DFT (r2SCAN) run on Nb1 Ni1 Pt1 [C2/c], biaxially strained by +4.5% in the (001) plane, cell otherwise fixed finished: lowest optical phonon at the zone centre (negative if imaginary) = 75.83 cm⁻¹
AM05 run on Cu2 Ga2 S1 Se3 [C2] finished: mean electron effective mass = 0.06 electron masses
RPA@r²SCAN run on LiO2Cl [C2/c] (remark: doubtful: it includes the strain energy of another functional's geometry) finished: formation energy = -0.74 eV per atom
PET-OMAD-S (machine-learned potential) run on In1 Li1 Se1 Sn1 Te3 [P1] finished: bulk modulus = 21 GPa
AM05 run on LaZrAg2Sb2 [P-3m1] finished: formation energy = -0.52 eV per atom
r²SCAN+D3(BJ) run on beta-GaS [P6_3/mmc], P63/mmc starting geometry finished: density = 3.939 g/cm³, mean distance to the nearest neighbour = 2.326 Å, lattice constant a = 3.577 Å, lattice constant c = 15.49 Å, shortest distance from Ga to another atom = 2.326 Å [experimental value: density = 3.86 g/cm³ (hexagonal (lamellar)), a = 3.587, c = 15.492 Å (quoted experimental value)]
DFT (r2SCAN) run on Ag1 Au3 Ni1 Sn1 [R3m] finished: density of states within about 0.4 eV of the Fermi level = 0.463 states/eV per atom, highest zone-centre vibration of the computed cell = 253.3 cm⁻¹
MACE-MPA-0 (machine-learned potential) run on Al1 O6 Sc3 [R3] finished: volume = 11.1 Å³ per atom
EV93 run on Ruddlesden-Popper Ba2ZrO4 [I4/mmm], biaxially strained by -4.5% in the (001) plane, cell otherwise fixed finished: mean electronic relative permittivity = 4.436, long-wavelength refractive index (mean over directions) = 2.106, birefringence (extraordinary less ordinary index) = 0.015
rVV10 run on Br6 H1 Os1 [C2/m], at p = 2 GPa finished: largest spin moment on one atom = 1.363 μB
DFT (r2SCAN) run on As2 Ca1 O8 Pt1 [C2/m], biaxially strained by +2% in the (001) plane, cell otherwise fixed (remark: without LO-TO splitting) finished: highest zone-center phonon frequency = 934 cm⁻¹
N12 run on In2AlBAs4 [Amm2], +2.25% biaxial strain in the (001) plane finished: volume = 23.0 Å³ per atom
DFT (LDA) run on Al2 Mn5 [R-3m] finished: density of states within about 0.2 eV of the Fermi level = 1.048 states/eV per atom, spin polarisation near the Fermi level = 41.34 %, largest spin moment on one atom = 1.943 μB
hybrid DFT (HSE06) run on La1 Lu1 O6 Y2 [Pm], -0.5% strain applied along the [100] axis finished: calculated band gap = 5.43 eV
MACE-MPA-0 (machine-learned potential) run on Pd6Ag3AuSn2 [Cm] finished: shear modulus (Hill average) = 36.25 GPa, Young's modulus (Hill average) = 98.65 GPa, highest zone-centre vibration of the computed cell = 172.7 cm⁻¹, energy of mixing from Pd3Ag2Sn and Pd3Au2Sn in the Cmmm structure = -4.125 meV/atom, Poisson's ratio (Hill average) = 0.361, longitudinal speed of sound in a polycrystal = 3.829 km/s
PET-OMat-S (machine-learned potential) run on Co1 V5 [P4/mmm] finished: bulk modulus = 181 GPa